r2SCAN+SOC gives the As$_\text{S}$ defect (site 1 of 5) in ZrSn$_3$S$_5$Te$_3$ [P3m1] (1 out of 15) a near-Fermi-level density of states (DOS, window half-width ≈ 0.4 eV) of 0.228 states/eV per atom.

DFT (r2SCAN) predicts that Cr substituting for Mn in TaMnIrRh [I-4m2] (1 in 8) (remark: doubtful: it relaxed to a cell whose proportions differ from the given one's by over 8%) has a near-Fermi-level density of states (DOS, window half-width ≈ 0.4 eV) of 0.512 states/eV per atom, a spin polarisation of the electronic states near the Fermi level of -6.01 %, a net μ$_{spin}$ per cell of 0.942 Bohr magnetons and a largest single-site spin moment (m$_{max}$) of 4.035 Bohr magnetons.

rev-vdW-DF2 gives the Sb$_\text{Te}$ defect (3-fold site) in BaYAgTe$_3$ [Cmcm] (1 out of 18) a calculated widest band gap in the vicinity of the Fermi level of 0.600 eV and a calculated ε(lowest unoccupied) − ε(highest occupied) of 0.000 eV.

hybrid DFT (HSE06) gives Br substituting for S (site 2 of 3) in SnGeS3 [P21/c] (1 in 24) a calculated widest band gap in the vicinity of the Fermi level of 1.033 eV, a calculated ε(lowest unoccupied) − ε(highest occupied) of 1.033 eV, a net μ$_{spin}$ per cell of 1 Bohr magnetons and a largest single-site spin moment (m$_{max}$) of 0.179 Bohr magnetons. In experiments on undoped SnGeS3 (P21/c), the band gap is 2.23 eV.

optB88-vdW gives the (110) surface of HfAlC2 [P4/mmm] (13.5 Å film) a vacuum work function of 4.48 eV.

r2SCAN+SOC gives the W$_\text{Mo}$ defect in Cr3Si-type Mo$_3$Si (1 out of 24) a near-Fermi-level density of states (DOS, window half-width ≈ 0.4 eV) of 0.461 states/eV per atom.

hybrid DFT (HSE06) gives ordered Mg$_{0.75}$Hg$_{0.25}$S [Cmmm] a calculated widest band gap in the vicinity of the Fermi level of 1.134 eV and a calculated ε(lowest unoccupied) − ε(highest occupied) of 1.134 eV.

DFT-PBEsol gives Zn substituting for Sn in Pt7Sn [Fm-3m] (1 in 4) a near-Fermi-level density of states (DOS, window half-width ≈ 0.4 eV) of 0.995 states/eV per atom.

DFT (r2SCAN) predicts that a (001)-oriented surface of ZnVO$_3$ [P$\bar{1}$] (10.0 Å thin film) has a net spin moment of 0.20 μB per atom.

DFT-PBEsol predicts that a (11$\bar{2}$0)-oriented surface of Na$_2$CdSTe [P3m1] (6.8 Å thin film) has a surface formation energy of 0.40 J/m^2.

Hartree-Fock predicts that Cd3S2Te [Cm] has a calculated widest band gap in the vicinity of the Fermi level of 7.346 eV and a calculated ε(lowest unoccupied) − ε(highest occupied) of 7.346 eV.

BEEF-vdW predicts that the neutral Ga$_\text{i}$ defect in La$_2$Au$_4$Ga$_3$Sb [P$\bar{4}$m2] (30-atom supercell, referenced to the pure elements) (remark: doubtful: it includes the strain energy of another functional's geometry) has an E$_{form}$ of 1.83 eV.

DFT-PBEsol predicts that the neutral V$_\text{Na}$ defect in FrNaH$_2$ [P4/nmm] (supercell of 32 atoms) (remark: doubtful: the moment doesn't fit the electron count, so bands are partly filled on this k-mesh) has a calculated widest band gap in the vicinity of the Fermi level of 2.397 eV and a calculated ε(lowest unoccupied) − ε(highest occupied) of 0.000 eV.

DFT (r2SCAN) gives In2GaAs2Sb [Pm] a ΔH$_f$ of -0.32 eV per atom.

WC predicts that a (11$\bar{2}$0)-oriented surface of Ca$_4$Ag$_2$ZnGa [R$\bar{3}$m] (12.8 Å thin film) has a near-Fermi-level density of states (DOS, window half-width ≈ 0.2 eV) of 0.696 states/eV per atom.

DFT-PBEsol predicts that Zr$_4$Ni$_7$Ge$_6$ [Im$\bar{3}$m] has a near-Fermi-level density of states (DOS, window half-width ≈ 0.4 eV) of 0.769 states/eV per atom.

HISS gives a (100)-oriented surface of ZrTi$_2$GeO$_8$ [Cmm2] (9.7 Å thin film) a VBM depth below vacuum of 9.22 eV.

DFT-PBEsol gives Sc$_2$Ni$_2$Si [C2/c] a bulk modulus B of 130 GPa.

v2-sregTM predicts that Nb$_2$MoCu [P4/mmm] has a near-Fermi-level density of states (DOS, window half-width ≈ 0.4 eV) of 0.763 states/eV per atom.

hybrid DFT (HSE06) predicts that a (11$\bar{2}$0)-oriented surface of PtNi$_3$Al$_6$ [P3m1] (6.1 Å thin film) has a vacuum work function of 4.73 eV.

SG4 predicts that the Ni$_\text{Pt}$ defect (11-fold site) in Pt$_2$Si [P$\bar{6}$2m] (dopant: Ni, 16.7%) has a near-Fermi-level density of states (DOS, window half-width ≈ 0.4 eV) of 0.286 states/eV per atom.

mBEEF predicts that a (100)-oriented surface of B$_5$N$_4$P [I$\bar{4}$] (12.1 Å thin film) has an electron affinity χ of 4.53 eV.

DFT-PBEsol gives the neutral V$_\text{Cl}$ defect (site 1 of 2) in KNaSn$_2$Cl$_6$ [R3] (30-atom supercell, referenced to the pure elements) an E$_{form}$ of 3.16 eV.

DFT (LDA) predicts that a nanosheet of HfSn$_2$S$_6$ [P$\bar{3}$1m] (2-layer) has a VBM depth below vacuum of 6.91 eV.

hybrid DFT (HSE06) gives RhSn$_2$ [I4/mcm] a near-Fermi-level density of states (DOS, window half-width ≈ 0.4 eV) of 0.288 states/eV per atom.

rVV10 gives Al substituting for Mo in MoVS2Se2 [P-6m2] (1 in 4) a near-Fermi-level density of states (DOS, window half-width ≈ 0.4 eV) of 0.578 states/eV per atom, a spin polarisation of the electronic states near the Fermi level of -19.18 %, a net μ$_{spin}$ per cell of 3.134 Bohr magnetons and a largest single-site spin moment (m$_{max}$) of 0.748 Bohr magnetons.

DFT (r2SCAN) gives AlB3P2As2 [P3m1] a near-Fermi-level density of states (DOS, window half-width ≈ 0.2 eV) of 0.117 states/eV per atom.

hybrid DFT (HSE06) predicts that the (010) surface of Sr2ScZrO6 [P21/c] (8.7 Å film) has a vacuum work function of 6.95 eV.

DFT (r2SCAN) gives the neutral V$_\text{Ni}$ defect (next to 8 Al, 1 Co and 5 Ni) in Ru$_2$CoNi$_3$Al$_6$ [P4mm] (supercell of 48 atoms) a near-Fermi-level density of states (DOS, window half-width ≈ 0.4 eV) of 0.414 states/eV per atom.

HSE06+D3(BJ) predicts that HfZr$_2$PtSe$_8$ [P2/m] has a calculated widest band gap in the vicinity of the Fermi level of 1.034 eV and a calculated ε(lowest unoccupied) − ε(highest occupied) of 1.034 eV.

r2SCAN+rVV10 gives Pt substituting for In (6-fold site) in In3Se4 [R-3m] (1 in 12) a near-Fermi-level density of states (DOS, window half-width ≈ 0.4 eV) of 0.145 states/eV per atom.

hybrid DFT (HSE06) gives a (001)-oriented surface of TiNb$_2$Si$_6$ [C222] (19.7 Å thin film) (remark: doubtful: it includes the strain energy of another functional's geometry) a surface formation energy of 2.58 J/m^2.